DFT results

compound & space group & method & incompressibility [GPa] & measured \\
\hline
orthorhombic PSiV$_{2}$ & Pmn2$_{1}$ & r2SCAN & 149 & - \\
orthorhombic scandium aluminum boride Sc$_{2}$AlB$_{2}$ & Cmmm & r2SCAN & 128 & - \\
tetragonal thallium monotelluride & I4/mcm & r2SCAN+rVV10 & 27 & - \\
orthorhombic Cl$_{2}$F$_{2}$Th & Immm & r2SCAN+rVV10 & 40 & - \\
Heusler AlNbNi$_{2}$ & - & r2SCAN & 199 & - \\
Eu2Ga3Si & P6/mmm & r2SCAN & 58 & - \\
PbBeGeO4 & Cm & r2SCAN & 82 & - \\
BaH3BO4 & R3 & r2SCAN+rVV10 & 69 & - \\
tetragonal yttrium nickel copper silicide YNiCuSi$_{2}$ & I$\bar{4}$m2 & r2SCAN & 137 & - \\
rhombohedral thallium bismuth cadmium telluride TlBiCdTe$_{3}$ & R3m & r2SCAN+rVV10 & 36 & - \\
monoclinic neodymium rhenium boride Nd$_{3}$Re$_{2}$B$_{10}$ & P2/m & PBE & 194 & - \\
cubic Ta-Cr compound TaCr$_{2}$ & Fd$\bar{3}$m & PBE & 243 & - \\
cubic Ni-Ta-Sn compound Ni$_{2}$TaSn & Fm$\bar{3}$m & r2SCAN & 200 & - \\
Cu2ICl & P-4m2 & r2SCAN+rVV10 & 52 & - \\
tetragonal CsPb2Br5 & I4/mcm & r2SCAN+rVV10 & 19 & bulk modulus = 11.5 GPa (tetragonal layered, high-pressure diffraction) \\
cubic rubidium dichloroiodide & Pa$\bar{3}$ & r2SCAN & 10 & - \\
tetragonal Gd-Mg-Al compound Gd$_{2}$MgAl$_{2}$ & P4/mbm & r2SCAN & 58 & - \\
calcite-type cadmium carbonate & - & r2SCAN+rVV10 & 111 & bulk modulus = 97 GPa (calcite structure, powder, 300 K, high-pressure energy-dispersive XRD) \\
monoclinic Sc-Cu-Be compound Sc$_{2}$Cu$_{2}$Be$_{15}$ & C2/m & PBE & 117 & - \\
orthorhombic gadolinium lutetium sulfide Gd$_{3}$LuS$_{6}$ & Pmma & r2SCAN+rVV10 & 83 & - \\
GdPt2Si2 & P4/nmm & r2SCAN & 164 & - \\
cubic bismuth(III) oxide & Fd$\bar{3}$m & r2SCAN+rVV10 & 41 & Bi2O3 (alpha, monoclinic, P21/c): bulk modulus = 85.4 GPa (powder, 300 K, high-pressure synchrotron XRD) \\
monoclinic ILaN & C2/m & r2SCAN+rVV10 & 33 & - \\
PdIrF6 & R-3 & r2SCAN & 38 & - \\